Ta2WV in P4/mmm
functional: HSE06
remark: doubtful: it includes the strain energy of another functional's geometry
formation energy: 0.0 eV per atom

Sc3Sb2Se in Immm, No. 71, -2.4% uniaxial strain along [100]
functional: r2SCAN
computed band gap: 0.0 eV

ordered Cd0.2Hg0.8Se0.2Te0.8 in R3m, No. 160, +4.5% biaxial strain in the (11-20) plane, other dimensions held
functional: PBEsol
energy relative to the unstrained cell: 36.56 meV/atom
mean in-plane stress, positive in tension: 3.529 GPa

potassium titanium fluoride KTiF5 in Immm, No. 71, on the lattice of KZrF5
functional: HSEsol
computed band gap: 6.3 eV

strontium calcium tungsten oxide Sr2CaWO6 in C2/m, No. 12
functional: PBEsol
bulk modulus: 124 GPa

orthorhombic SiS2
functional: rVV10
formation energy: -0.7 eV per atom
measured: formation enthalpy = -250.6 kJ/mol, or -0.8658 eV/atom (298 K)

ordered BeHgS0.5Te1.5 in Pmm2, No. 25
functional: r2SCAN
remark: without LO-TO splitting
highest zone-center phonon: 485 cm⁻¹

Li2Hg2PSb in R3m, -1% uniaxial strain along [1-100]
functional: rSCAN
computed band gap: 0.0 eV

1T-NbTe2 in P-3m1, No. 164
functional: r2SCAN+D3(BJ)
volume: 27 Å³ per atom
measured: NbTe2 (C2/m): volume = 26.20 Å³/atom (diffraction)

AlYSn2 in I4/mmm, on the lattice of MgYSn2
functional: PET-OMat-S (machine-learned potential)
remark: without LO-TO splitting
highest zone-center phonon: 186 cm⁻¹

ordered Mg0.5Zn0.5O in P63mc, No. 186, at 6 GPa
functional: PBEsol+D3
computed smallest direct gap: 1.704 eV
measured: Mg0.5Zn0.5O (alloy, P63mc): band gap = 4.5 eV (film)

Rb2GeSeTe in P21/m, No. 11
functional: r2SCAN
remark: without LO-TO splitting
highest zone-center phonon: 256 cm⁻¹